Computed values

compound  space group  system  lab value  theory  remark  result
MgYAu2  Fm-3m  -  -  DFT-PBEsol  -  mean free path of electrons at 300 K 5.966 nm
Ti4SbN2S  P-6m2  on the lattice of Ti4AsN2S  -  DFT-PBEsol  -  DOS within ~0.2 eV of EF 0.422 states/eV per atom
orthorhombic ZnSn3O4  Pmm2  -  -  rVV10  -  formation energy per atom -1.35 eV per atom
α-GeTe  R3m  at 1.5 GPa  GeTe (Fm-3m) at ambient pressure: volume = 27.16 Å³/atom (diffraction)  PET-MAD-S 1.6 (machine-learned potential)  -  mean atomic volume 26.6 Å3/atom
tetragonal RuNiCuAl2  I4mm  -  -  SevenNet-l3i5 (machine-learned potential)  -  elastic stiffness constant C44 67.20 GPa; Poisson's ratio (Voigt–Reuss–Hill average) 0.336; longitudinal wave velocity of the polycrystalline aggregate 5.963 km/s; polycrystalline shear wave velocity 2.966 km/s; Debye temperature from elastic wave velocities 425.6 K
cubic Ba3MgO  Pm-3m  +2% biaxial strain in the (001) plane, other dimensions held  -  SCAN  -  DOS within ~0.2 eV of EF 0.912 states/eV per atom; E_strain 3.993 meV/atom; average in-plane normal stress (+ tensile, − compressive) 1.054 GPa
cubic InGa3N4  P-43m  -  -  GFN1-xTB (tight binding)  -  mean atomic volume 13.8 Å3/atom
L12 NiAu3  Pm-3m  -  -  hybrid DFT (HSE06)  doubtful  DOS within ~0.2 eV of EF 0.314 states/eV per atom; mean carrier speed at the Fermi energy 8.468 10⁵ m/s
Ti2C  P-31m  -  -  hybrid DFT (HSE06)  -  computed bandgap energy 0.00 eV
Ba3Ca  Pmm2  -  -  DFT (LDA)  -  mean atomic volume 49.2 Å3/atom
monoclinic KTlCu2Br2Cl2  C2  -  -  DFT-PBEsol  -  computed bandgap energy 2.45 eV
tetragonal TiNi2Si2  I4/mmm  -  -  BLYP  -  mean atomic volume 13.7 Å3/atom